First-principles data

orthorhombic ScMnGe2Si in Cmmm, #65 was studied in GGA-PBE, where its lattice constant a equals 4.122 Å, its lattice constant b equals 21.69 Å and its lattice constant c equals 3.838 Å.
tetragonal FePdPt2 in P4/mmm, #123 (using the FePdNi2 cell parameters) was studied in GGA-PBEsol (remark: doubtful), where its mean Fermi velocity equals 3.157 10⁵ m/s.
Within PET-OMAD-S+D3(BJ) (machine-learned potential), trigonal ordered In0.25Ga0.75Se0.25S0.75 in P3m1, #156 is found to have a lowest optical phonon at the zone centre (negative if imaginary) of 25.56 cm⁻¹.
Within GGA-PBE, orthorhombic Rb2MnSe2 in Ibam, #72 (-1.2% (100) biaxial strain) is found to have a longest distance from Mn to its first shell of neighbours of 2.571 Å and a strain normal to the (100) plane of 1.289 %.
Within GGA-PBEsol, monoclinic HfSnPt2S8 in C2/m, #12 (remark: doubtful: it includes the strain energy of another functional's geometry) is found to have a formation energy of -0.70 eV per atom.
Within PET-OMat-S (machine-learned potential), tetragonal ordered In0.5Ga0.5P0.5As0.5 in P-4m2, #115 (-3.6% biaxial strain in (110), no Poisson relaxation) (remark: without LO-TO splitting) is found to have a highest zone-center phonon of 354 cm⁻¹.
perovskite LaNiO3 in R-3c, #167 was studied in GGA-PBE, where its calculated band gap equals 0.00 eV. Experiment gives it a band gap of 0 eV (a metal, no gap).
orthorhombic AuAg2In2 in Aea2, #41 was studied in PET-OMAD-S (machine-learned potential), where its volume equals 20.6 Å³ per atom.
monoclinic HfSi7C8 in Pm, #6 was studied in GGA-PBEsol, where its volume equals 11.0 Å³ per atom.
monoclinic ordered Zr0.5Hf0.5O2 in P2_1, #4 was studied in PW91, where its electron effective mass equals 1.37 electron masses.
Within GGA-PBEsol, orthorhombic PtIrGe2 in Pmc2_1, #26 (+0.8% (001) biaxial strain) is found to have a longest distance from Ir to its first shell of neighbours of 3.093 Å and a strain normal to the (001) plane of -0.593 %.
Within PBE+D4, orthorhombic CaCuOS in Pmmm, #47 is found to have a mean Fermi velocity of 6.247 10⁵ m/s.
Within GGA-PBE, As in Pm-3m is found to have a volume of 20.3 Å³ per atom. Measurements on As (R-3m) find a volume of 21.33 Å³/atom (78 K, diffraction).
chalcopyrite silver aluminium selenide in I-42d, #122 was studied in DFT-LDA, where its lowest optical phonon at the zone centre (negative if imaginary) equals 20.19 cm⁻¹.
Within r²SCAN+rVV10, trigonal TaMoSSe3 in P3m1, #156 (+0.5% (0001) biaxial strain) is found to have a density of states within about 0.2 eV of the Fermi level of 0.419 states/eV per atom.
rhombohedral zinc dichloride in R-3m, #166 was studied in LDA+SOC (remark: doubtful), where its hole mass (harmonic mean over directions) equals 1.672 m_e.